Formula	Symmetry	Theory	Remark	Result	experiment
Au2Ga2SeS3	C2	r2SCAN	has imaginary modes	electronic permittivity 7.57; refractive index 2.75; birefringence 0.525; reflectance below the gap 0.218; electronic polarisability 29.4 Å³ per formula unit; highest polar longitudinal frequency 384 cm-1	-
eulytite-type Bi4Ge3O12	-	HSE06	-	electronic permittivity 3.97; refractive index 1.99; birefringence 0.000; reflectance below the gap 0.110; electronic polarisability 34.8 Å³ per formula unit	electronic permittivity = 4.33 (at room temperature, by infrared reflectivity, on a single crystal), refractive index = 2.15 (298 K)
Sr2TmSbO6	P21/c	r2SCAN	-	electronic permittivity 3.70; ionic permittivity 13.0; refractive index 1.92; birefringence 0.009; reflectance below the gap 0.100; electronic polarisability 15.6 Å³ per formula unit	-
cubic PbZrO3	-	HSE06	-	electronic permittivity 5.72; refractive index 2.39; birefringence 0.000; reflectance below the gap 0.168; electronic polarisability 10.5 Å³ per formula unit	PbZrO3 (Pbam): electronic permittivity = 4.8, refractive index = 2.16 (at 589 nm, least principal value)
SrTe3O8	P4_2/m	r2SCAN	-	electronic permittivity 4.71; ionic permittivity 17.7; refractive index 2.17; birefringence 0.288; reflectance below the gap 0.136; electronic polarisability 21.1 Å³ per formula unit	-
Y2AgAuS4	P-6m2	HSE06	-	electronic permittivity 5.03; refractive index 2.24; birefringence 0.268; reflectance below the gap 0.147; electronic polarisability 28.9 Å³ per formula unit	-
SrMg2Ga2N4	Cm	r2SCAN	-	electronic permittivity 5.47; ionic permittivity 10.4; refractive index 2.34; birefringence 0.046; reflectance below the gap 0.161; electronic polarisability 16.5 Å³ per formula unit	-
CsErZnSe3	Cmcm	HSE06	-	electronic permittivity 4.93; refractive index 2.22; birefringence 0.282; reflectance below the gap 0.143; electronic polarisability 23.6 Å³ per formula unit	-
stannite Cu2CdGeS4	-	r2SCAN	-	electronic permittivity 8.14; ionic permittivity 2.70; refractive index 2.85; birefringence 0.112; reflectance below the gap 0.231; electronic polarisability 26.6 Å³ per formula unit	-
Cs2MnSe2	Ibam	HSE06	-	electronic permittivity 3.95; refractive index 1.99; birefringence 0.160; reflectance below the gap 0.109; electronic polarisability 21.1 Å³ per formula unit	-
BaSn2Te3	P-3m1	HSE06	-	electronic permittivity 14.1; refractive index 3.76; birefringence 0.585; reflectance below the gap 0.336; electronic polarisability 41.5 Å³ per formula unit	-
CuNi(CN)4	Cmcm	HSE06	-	electronic permittivity 3.07; refractive index 1.75; birefringence 0.322; reflectance below the gap 0.075; electronic polarisability 14.1 Å³ per formula unit	-
BaSrMn2O5	P4/mmm	r2SCAN+U and HSE06	-	electronic permittivity 4.92; ionic permittivity 12.7; refractive index 2.22; birefringence 0.174; reflectance below the gap 0.143; electronic polarisability 16.0 Å³ per formula unit	-
weberite-type La3TaO7	Cmcm	HSE06	-	electronic permittivity 4.13; refractive index 2.03; birefringence 0.015; reflectance below the gap 0.116; electronic polarisability 20.4 Å³ per formula unit	-
InGaCr2O6	R3	HSE06	-	electronic permittivity 4.60; refractive index 2.15; birefringence 0.021; reflectance below the gap 0.133; electronic polarisability 13.5 Å³ per formula unit	-
RbBe2(BO3)F2	R32	r2SCAN	-	electronic permittivity 2.16; ionic permittivity 2.67; refractive index 1.47; birefringence 0.071; reflectance below the gap 0.036; electronic polarisability 7.49 Å³ per formula unit	size of the birefringence = 0.08 (single crystal, at 200 nm)
TeOF2	P2_1	r2SCAN	-	electronic permittivity 3.10; ionic permittivity 7.36; refractive index 1.76; birefringence 0.055; reflectance below the gap 0.076; electronic polarisability 6.03 Å³ per formula unit	-
Bi10Mo3O24	C2	r2SCAN	-	electronic permittivity 5.14; ionic permittivity 26.4; refractive index 2.27; birefringence 0.053; reflectance below the gap 0.150; electronic polarisability 80.7 Å³ per formula unit	-
Ag3PO4	R3c	HSE06	-	electronic permittivity 3.73; refractive index 1.93; birefringence 0.005; reflectance below the gap 0.101; electronic polarisability 12.4 Å³ per formula unit	Ag3PO4 (cubic H2_1, P-43n): refractive index = 1.975 (at 589 nm)
BaBe2N2	I4/mcm	HSE06	-	electronic permittivity 4.81; refractive index 2.19; birefringence 0.063; reflectance below the gap 0.140; electronic polarisability 8.98 Å³ per formula unit	-
Ca3Ta4O12F2	R-3m	r2SCAN	has imaginary modes	electronic permittivity 4.14; ionic permittivity 93.8; refractive index 2.03; birefringence 0.055; reflectance below the gap 0.116; electronic polarisability 34.6 Å³ per formula unit	-
LiSiB6	Cmce	r2SCAN	-	electronic permittivity 7.86; ionic permittivity 3.15; refractive index 2.80; birefringence 0.065; reflectance below the gap 0.225; electronic polarisability 11.7 Å³ per formula unit	-
NaCuZr2F11	P-1	r2SCAN and HSE06	-	electronic permittivity 2.17; ionic permittivity 5.68; refractive index 1.47; birefringence 0.018; reflectance below the gap 0.037; electronic polarisability 14.1 Å³ per formula unit	-
FeInGaF6	C2	HSE06	-	electronic permittivity 2.45; refractive index 1.57; birefringence 0.006; reflectance below the gap 0.049; electronic polarisability 11.4 Å³ per formula unit	-
BaY2S4	Cmcm	HSE06	-	electronic permittivity 5.32; refractive index 2.31; birefringence 0.039; reflectance below the gap 0.156; electronic polarisability 25.3 Å³ per formula unit	-
CaH2P2O7	C2/c	HSE06	-	electronic permittivity 2.35; refractive index 1.53; birefringence 0.079; reflectance below the gap 0.044; electronic polarisability 10.6 Å³ per formula unit	CaH2P2O7 (phase not stated): refractive index = 1.578 (at 589 nm, in the basal plane)
SrB2Se4	Cc	r2SCAN	-	electronic permittivity 5.29; ionic permittivity 5.85; refractive index 2.30; birefringence 0.168; reflectance below the gap 0.155; electronic polarisability 23.2 Å³ per formula unit	-
GaAlCl4	Pnna	r2SCAN and r2SCAN+rVV10	-	electronic permittivity 3.25; ionic permittivity 13.3; refractive index 1.80; birefringence 0.063; reflectance below the gap 0.082; electronic polarisability 16.1 Å³ per formula unit	-
YSeF	P2_1/m	r2SCAN	-	electronic permittivity 4.85; ionic permittivity 8.43; refractive index 2.20; birefringence 0.120; reflectance below the gap 0.141; electronic polarisability 8.62 Å³ per formula unit	-
BaAl2O4	Ama2	r2SCAN	-	electronic permittivity 2.87; ionic permittivity 6.94; refractive index 1.69; birefringence 0.015; reflectance below the gap 0.066; electronic polarisability 9.52 Å³ per formula unit	BaAl2O4 (P63): refractive index = 1.683 (at 589 nm)
BaSiAs2	I-42d	r2SCAN and r2SCAN+rVV10	-	electronic permittivity 9.99; ionic permittivity 5.78; refractive index 3.16; birefringence 0.327; reflectance below the gap 0.270; electronic polarisability 19.1 Å³ per formula unit	-
SrAl4S7	Pmn2_1	r2SCAN	-	electronic permittivity 4.36; ionic permittivity 6.33; refractive index 2.09; birefringence 0.019; reflectance below the gap 0.124; electronic polarisability 35.0 Å³ per formula unit	-